ScIn2AlO6 (R3) | r²SCAN (remark: doubtful: it includes the strain energy of another functional's geometry) | formation energy: -2.69 eV/atom
Pd2Pt2SeSTe2 (P3m1) | PET-OMat-S (machine-learned potential) | formation energy: -0.20 eV/atom
FeTaO4 (iron(III) tantalate) (P2_1/c) | r²SCAN (remark: not the ground state) | formation energy: -2.48 eV/atom
RhPtCuAl3 (Pmmm) | PET-OMAD-S (machine-learned potential) | formation energy: -0.45 eV/atom
VNb2GeSi5 (I4mm) | r²SCAN | formation energy: -0.33 eV/atom
Ba2VNbO6 (P4/mmm) | LDA (remark: doubtful: it includes the strain energy of another functional's geometry) | formation energy: -3.18 eV/atom
SnGeSi2O8 (Cmm2) | SevenNet-0+D3(BJ) (machine-learned potential) | formation energy: -2.19 eV/atom
Al4PAsSb2 (Ama2) | r²SCAN (remark: doubtful: it includes the strain energy of another functional's geometry) | formation energy: -0.43 eV/atom
LiAgB2Si2 (P-3m1) | r²SCAN (remark: doubtful: it includes the strain energy of another functional's geometry) | formation energy: 0.14 eV/atom
Sc2AlInN4 (Imma), Imma ordered phase, 46% dissimilar pairs | PET-MAD-S 1.6 (machine-learned potential) | formation energy: -1.38 eV/atom
Ca2Sn (dicalcium stannide) (P6_3/mmc) | MACE-MPA-0 (machine-learned potential) | formation energy: -0.65 eV/atom
Li8Se3O (Pm-3m) | r²SCAN | formation energy: -1.45 eV/atom
TiTaGe2 (P4/mmm) | r²SCAN | formation energy: -0.17 eV/atom
LaSb2 (lanthanum diantimonide) (Cmce) | MACE-MPA-0 (machine-learned potential) | formation energy: -0.88 eV/atom; vs lab value: formation enthalpy -276 kJ/mol (300 K, direct-reaction isoperibol calorimetry)
Sb2IrAlO6 (Pmm2) | LDA (remark: doubtful: it includes the strain energy of another functional's geometry) | formation energy: -1.55 eV/atom
ZrHfN2 (P4/mmm) | LDA | formation energy: -2.41 eV/atom